First-principles data

Within HSE, cubic LiSr2CoH6 (Fm-3m) is found to have a calculated band gap of 2.17 eV. monoclinic Hg3ZrTe2Br6 (P2_1/c) was studied in HSE, where its calculated band gap equals 3.10 eV. orthorhombic ScOBr (Pmmn) was studied in r²SCAN, where its calculated band gap equals 3.73 eV. tetragonal Ba3MgTe2F4 (I-4m2) was studied in HSE, where its calculated band gap equals 3.22 eV. monoclinic YHfTaO6 (C2/c) was studied in an optimally tuned hybrid with spin-orbit coupling, where its calculated band gap equals 5.48 eV. Within r²SCAN, hexagonal K3Pd4Ag11 (P6/mmm) is found to have a calculated band gap of 0.00 eV. Experimentally, Sr2InTaO6 (P21/c) has a band gap of 3.84 eV (powder, diffuse reflectance). tetragonal Sr2InTaO6 (I4/m) was studied in HSE, where its calculated band gap equals 5.95 eV. Within r²SCAN, Li3Ga4 (P-4m2) is found to have a calculated band gap of 0.00 eV. Experiment gives ScNbO4 (monoclinic wolframite-type, P2/c) a band gap of 4.8 eV (powder, UV-vis diffuse reflectance). ScNbO4 (I41/amd) was studied in r²SCAN, where its calculated band gap equals 3.98 eV. Rb2HfF6 (P-3m1) was studied in r2SCAN+rVV10, where its calculated band gap equals 8.18 eV. Within r2SCAN+rVV10, LiBeB3N4 (P63/mmc) is found to have a calculated band gap of 4.29 eV. tetragonal CaAc2ThAs4 (P4/mmm) was studied in r²SCAN, where its calculated band gap equals 0.00 eV. Within r²SCAN, triclinic MgGa2Ge2O8 (P-1) is found to have a calculated band gap of 3.30 eV. Within r2SCAN+rVV10, rhombohedral BiPaO4 (R-3m) is found to have a calculated band gap of 3.11 eV. Within r2SCAN+rVV10, KBiHgSe3 (Cmcm) is found to have a calculated band gap of 1.31 eV. CsNaO (P21/c) was studied in DD-r2SCANH with spin-orbit coupling, where its calculated band gap equals 4.16 eV. tetragonal BaAgSeF (P4/nmm) was studied in G0W0 with spin-orbit coupling, where its calculated band gap equals 2.58 eV. Within HSE, cubic Cu6SnWSe8 (F-43m) is found to have a calculated band gap of 1.06 eV. Within r²SCAN, hexagonal NaGeP (P6_3mc) is found to have a calculated band gap of 0.84 eV. KICl2 (Pnma) was studied in r2SCAN+rVV10, where its calculated band gap equals 2.53 eV. Within r2SCAN+rVV10, monoclinic RbTlTe3 (Cm) is found to have a calculated band gap of 0.75 eV. Within r2SCAN+rVV10, TlYSnCl6 (P3) is found to have a calculated band gap of 3.02 eV. NaGeClF2 (P21/m) was studied in r2SCAN+rVV10, where its calculated band gap equals 3.61 eV. tetragonal RbLiSe (P4/nmm) was studied in DD-RSH-CAM with spin-orbit coupling, where its calculated band gap equals 4.29 eV. Na2PbSe2 (P-3m1) was studied in HSE, where its calculated band gap equals 2.04 eV. When InBO3 (R-3c) is measured, the band gap is 5.4 eV (powder). orthorhombic InBO3 (Pnnm) was studied in G0W0 with spin-orbit coupling, where its calculated band gap equals 5.47 eV. Within HSE, rhombohedral KSb(BF4)F3 (R3m) is found to have a calculated band gap of 6.93 eV. Measurements on B2S3 (phase not stated) find a band gap of 3.7 eV. hexagonal B2S3 (P-6c2) was studied in HSE, where its calculated band gap equals 2.77 eV. Within GGA-PBE, cubic MgPd2Sn (Fm-3m) is found to have a calculated band gap of 0.00 eV. NaSrInO3 (C2/m) was studied in HSE, where its calculated band gap equals 3.94 eV. Within HSE, rhombohedral Sc2CO (R-3m) is found to have a calculated band gap of 1.98 eV. In experiments on BaTiO3 (tetragonal, P4mm), the band gap is 3.3 eV. Within DFT-LDA, rhombohedral BaTiO3 is found to have a calculated band gap of 2.15 eV.